Calculated properties

compound	space group	case	lab value	method	cell volume per atom [A^3/atom]
Co3PtGeSi3	R3	-0.75% biaxial strain in the (11-20) plane	-	PBE	12
AuTlAsCl	P3m1	at 3 GPa	-	rev-vdW-DF2	28
Ga-II	I-43d, No. 220	under biaxial strain of +1% in the (111) plane	unstrained Ga (Cmcm): volume = 18.63 Å³/atom (220 K, diffraction)	PBE	19
HgAs<sub>2</sub>O<sub>6</sub>	P-31m, No. 162	under biaxial strain of +0.75% in the (0001) plane	unstrained HgAs2O6 (P-31m): volume = 11.28 Å³/atom (293 K, diffraction)	PET-OMat-S (machine-learned potential)	12
W<sub>2</sub>CoAl<sub>5</sub>	P4/mmm, No. 123	-	-	AM05	14
Ca3SbN	Pm-3m	+1% uniaxial strain along [110]	unstrained Ca3SbN (Pm-3m): volume = 22.87 Å³/atom (diffraction)	PW91	23
Ni	Im-3m, No. 229	-	Ni (Fm-3m): volume = 10.94 Å³/atom (diffraction)	PBEsol	10
Na<sub>3</sub>AsS<sub>3</sub>	R3c, No. 161	-	Na3AsS3 (P213): volume = 22.45 Å³/atom (diffraction)	PET-MAD-S 1.6 (machine-learned potential)	22
NaCuSe	P4/nmm	-	volume = 19.11 Å³/atom (diffraction)	WC	19
Fe<sub>5</sub>CoNi<sub>4</sub>	P2/m, No. 10	under biaxial strain of +0.5% in the (001) plane	-	MEAM (force field)	12
PbSnO<sub>3</sub>	I4/m, No. 87	-	PbSnO3 (Fd-3m): volume = 15.39 Å³/atom (diffraction)	PBEsol	17
CoBC	P-6m2	at 1.5 GPa	-	PBE	8